intermetallic MnFe2Al (I4/mmm, No. 139) was studied in rVV10, where its magnetic moment per atom equals 0.0 Bohr magnetons per atom. In the lab, MnFe2Al (Fm-3m) shows a saturation moment per atom of 0.3425 μB (2 K, spontaneous magnetization).
Within WC, aluminum ruthenium iron oxide (Al2RuFeO6) (R3, No. 146) is found to have a magnetic moment per atom of 0.3 Bohr magnetons per atom.
Within DFT (PBE), tantalum vanadium selenide (TaVSe5) (I4mm, No. 107) is found to have a magnetic moment per atom of 0.1 Bohr magnetons per atom.
Within DFT (PBE), ordered Nb0.5Ta0.5Co (P4/mmm, No. 123) is found to have a magnetic moment per atom of 0.9 Bohr magnetons per atom.
barium ruthenium tantalum oxide (Ba2RuTaO6) (P4/mmm, No. 123) was studied in LAK, where its magnetic moment per atom equals 0.1 Bohr magnetons per atom.
Within r2SCAN meta-GGA, zinc blende vanadium mononitride (remark: not the ground state) is found to have a magnetic moment per atom of 0.6 Bohr magnetons per atom.
Within DFT (PBEsol), α-iron (+4.5% equibiaxial strain in (111), other strain components zero) is found to have a magnetic moment per atom of 2.3 Bohr magnetons per atom. Measurements on unstrained Fe (Im-3m) find a saturation moment per atom of 2.2 μB (bulk).
MnPd2Al (Fm-3m) (on the lattice of MnCu2Al) was studied in DFT-LDA, where its magnetic moment per atom equals 0.9 Bohr magnetons per atom.
Within DFT (PBE), Sc6Ni16Si7 (Fm-3m) is found to have a magnetic moment per atom of 0.0 Bohr magnetons per atom.
Within DFT-LDA, Fe2CoNi (P-6m2) is found to have a magnetic moment per atom of 1.3 Bohr magnetons per atom.
calcium manganese antimonide (CaMn2Sb2) (P-3m1, No. 164) was studied in BLYP, where its magnetic moment per atom equals 0.0 Bohr magnetons per atom.
intermetallic VZr (Pm-3m, No. 221) (-1.2% strain applied along the [001] axis) was studied in DFT (PBE), where its magnetic moment per atom equals 0.0 Bohr magnetons per atom.
Within DFT (PBE), lead vanadium oxide (PbVO3) (P4mm, No. 99) (biaxial ε_∥ = +2.25%, (001) plane) is found to have a magnetic moment per atom of 0.0 Bohr magnetons per atom.
Within mBJ, lead nickel tungstate (Pb2NiWO6) (Fm-3m, No. 225) is found to have a magnetic moment per atom of 0.2 Bohr magnetons per atom.
Within PBE+U, thortveitite-type nickel pyroarsenate is found to have a magnetic moment per atom of 0.0 Bohr magnetons per atom.
strontium hafnium ruthenium oxide (Sr2HfRuO6) (I4/m, No. 87) (uniaxially strained by +2.4% along [110], zero transverse strain) was studied in DFT (PBE), where its magnetic moment per atom equals 0.2 Bohr magnetons per atom.